First-principles data

When Sc3In2AlN6 [P3m1] is calculated with PET-OMAD-S (machine-learned potential), the Hill shear modulus is 126.7 GPa, the isotropic Young's modulus in the Voigt–Reuss–Hill (VRH) scheme is 311.3 GPa, the elastic stiffness constant C11 is 375.6 GPa, the elastic stiffness constant C12 is 113.8 GPa, the elastic stiffness constant C13 is 86.49 GPa and the elastic stiffness constant C33 is 394.7 GPa.
We ran MACE-MPA-0 (machine-learned potential) on In2GaP2As [Imm2] and found that its Hill shear modulus is 29.40 GPa, its isotropic Young's modulus in the Voigt–Reuss–Hill (VRH) scheme is 76.89 GPa, its Poisson's ratio (Voigt–Reuss–Hill average) is 0.307, its empirically estimated Vickers hardness is 4.440 GPa, its vL (polycrystal) is 4.739 km/s and its transverse acoustic velocity vT in polycrystalline form is 2.499 km/s.
We ran DFT-PBEsol on PbSi₄C₅ [I4̄m2, no. 119] and found that its Hill shear modulus is 141.3 GPa, its isotropic Young's modulus in the Voigt–Reuss–Hill (VRH) scheme is 340.6 GPa, its elastic stiffness constant C11 is 426.5 GPa, its elastic stiffness constant C12 is 32.53 GPa and its elastic stiffness constant C13 is 124.6 GPa.
When Ga₄P₃As [Cm, no. 8] is calculated with DFT-PBEsol, the Hill shear modulus is 50.55 GPa and the isotropic Young's modulus in the Voigt–Reuss–Hill (VRH) scheme is 125.5 GPa.
When HfWO₅ [Pmc2₁, no. 26] is calculated with SevenNet-0 (machine-learned potential), the Hill shear modulus is 24.67 GPa, the isotropic Young's modulus in the Voigt–Reuss–Hill (VRH) scheme is 54.94 GPa, the Poisson's ratio (Voigt–Reuss–Hill average) is 0.114, the vL (polycrystal) is 3.281 km/s, the transverse acoustic velocity vT in polycrystalline form is 2.166 km/s and the elastic Debye temperature θD is 260.2 K.
When CsCl-type AuMg is calculated with PET-OMat-S (machine-learned potential), the Hill shear modulus is 32.51 GPa, the isotropic Young's modulus in the Voigt–Reuss–Hill (VRH) scheme is 85.96 GPa, the elastic stiffness constant C11 is 104.8 GPa, the elastic stiffness constant C12 is 68.50 GPa, the elastic stiffness constant C44 is 48.00 GPa and the Poisson's ratio (Voigt–Reuss–Hill average) is 0.322.
We ran PET-OMat-S (machine-learned potential) on MnFe₂Ni₃ [P4/mmm, no. 123] and found that its Hill shear modulus is 77.12 GPa, its isotropic Young's modulus in the Voigt–Reuss–Hill (VRH) scheme is 198.1 GPa, its elastic stiffness constant C11 is 274.1 GPa, its elastic stiffness constant C12 is 19.15 GPa, its elastic stiffness constant C13 is 145.6 GPa and its elastic stiffness constant C33 is 272.8 GPa.
When NbSiC₂ [P3m1, no. 156] is calculated with SevenNet-0 (machine-learned potential), the Hill shear modulus is 65.30 GPa, the isotropic Young's modulus in the Voigt–Reuss–Hill (VRH) scheme is 178.4 GPa, the elastic stiffness constant C11 is 318.4 GPa, the elastic stiffness constant C12 is 153.6 GPa, the elastic stiffness constant C13 is 171.2 GPa and the elastic stiffness constant C33 is 375.1 GPa.
We ran SevenNet-0 (machine-learned potential) on WMo₇N₈ [P2/m, no. 10] and found that its Hill shear modulus is 136.1 GPa and its isotropic Young's modulus in the Voigt–Reuss–Hill (VRH) scheme is 360.0 GPa.
Experimentally, Ag (Fm-3m) has a shear modulus of 30.3 GPa (fcc), a Young's modulus of 75 GPa (fcc), a C11 of 124 GPa (single crystal, 300 K), a C12 of 93.4 GPa (single crystal, 293 K), a C44 of 43.7 GPa (single crystal) and a Poisson's ratio of 0.38 (bulk). We ran EAM (force field) on metallic silver and found that its Hill shear modulus is 29.83 GPa, its isotropic Young's modulus in the Voigt–Reuss–Hill (VRH) scheme is 81.69 GPa, its elastic stiffness constant C11 is 124.7 GPa, its elastic stiffness constant C12 is 93.78 GPa, its elastic stiffness constant C44 is 46.23 GPa and its Poisson's ratio (Voigt–Reuss–Hill average) is 0.369.
When In₃GaSb₂As₂ [P4̄m2, no. 115] is calculated with DFT-r2SCAN (remark: doubtful), the Hill shear modulus is 22.90 GPa, the isotropic Young's modulus in the Voigt–Reuss–Hill (VRH) scheme is 59.88 GPa, the elastic stiffness constant C11 is 78.32 GPa, the elastic stiffness constant C12 is 37.02 GPa, the elastic stiffness constant C13 is 39.29 GPa and the elastic stiffness constant C33 is 78.05 GPa.
We ran PET-MAD-S 1.6 (machine-learned potential) on CdHgSe₂ [P4̄m2, no. 115] and found that its Hill shear modulus is 13.74 GPa, its isotropic Young's modulus in the Voigt–Reuss–Hill (VRH) scheme is 37.56 GPa, its total-energy difference E − E_Pmn21 is 0.26 meV per atom, its Poisson's ratio (Voigt–Reuss–Hill average) is 0.366, its vL (polycrystal) is 3.127 km/s and its transverse acoustic velocity vT in polycrystalline form is 1.436 km/s.